Calculated properties

Q: What does SevenNet-l3i5 (machine-learned potential) give for Cu1 In3 P2 S2 (#115) (remark: without LO-TO splitting)?
A: The ω_max(Γ) is 336 cm⁻¹.

Q: What does HSE06 give for ordered Hg0.4Zn0.6S0.4Te0.6 (#44) (+1% uniaxial strain along [100])?
A: The theoretical band gap Eg is 0.76 eV.

Task: estimate the vdW-DF3-opt2 result for TaH (Cccm).
Answer: mean atomic volume 10.2 Å^3/atom

Task: estimate the SevenNet-l3i5 (machine-learned potential) result for Cs1 H2 Na1 Pt1 (#160) (remark: doubtful: it relaxed to a cell whose proportions differ from the given one's by over 8%).
Answer: mean atomic volume 27.8 Å^3/atom

Q: What does PET-OMat-S (machine-learned potential) give for GaAlB2Sb4 (Pmm2) (+1% biaxial strain in the (001) plane)?
A: The energy difference ΔE with respect to the unstrained lattice is 1.504 meV per atom and the average in-plane normal stress (+ tensile, − compressive) is 1.005 GPa.

Q: What does rev-vdW-DF2 give for In1 La1 Y1 Zn1 (#216)?
A: The E_form is -0.43 eV per atom.

Task: estimate the PET-OMat-S (machine-learned potential) result for Fe1 Ge3 Ir4 (#123).
Answer: minimum optical phonon frequency ω_min at the Γ point (imaginary modes negative) 26.27 cm⁻¹

Q: What does BEEF-vdW give for Pb2 S1 Se2 Sn1 (#164) (-2% biaxial strain in the (10-10) plane) (remark: without LO-TO splitting)?
A: The ω_max(Γ) is 199 cm⁻¹.

Q: What does HSE06 give for Fe1 Pb2 (#69)?
A: The theoretical band gap Eg is 0.00 eV.

Task: estimate the r²SCAN result for AlVO4 (F-43m) (-1% biaxial strain in the (001) plane).
Answer: minimum optical phonon frequency ω_min at the Γ point (imaginary modes negative) -53.51 cm⁻¹

Task: estimate the PBEsol result for Cd2 K2 S1 Se2 (#12).
Answer: bulk modulus K 21 GPa

Task: estimate the HSE06 result for Ag2 O4 Si1 Zn1 (#7).
Answer: unit cell dimension a 5.467 Å, cell parameter along the b axis 5.539 Å, lattice parameter c 8.811 Å, mass density 5.873 g/cm3, avg. NN distance rNN 1.854 Å and cell angle beta (conventional cell) 127.7 deg
In the lab, Ag2 O4 Si1 Zn1 (Pc) shows a = 5.42 Å (powder X-ray diffraction, on the paper's own axes).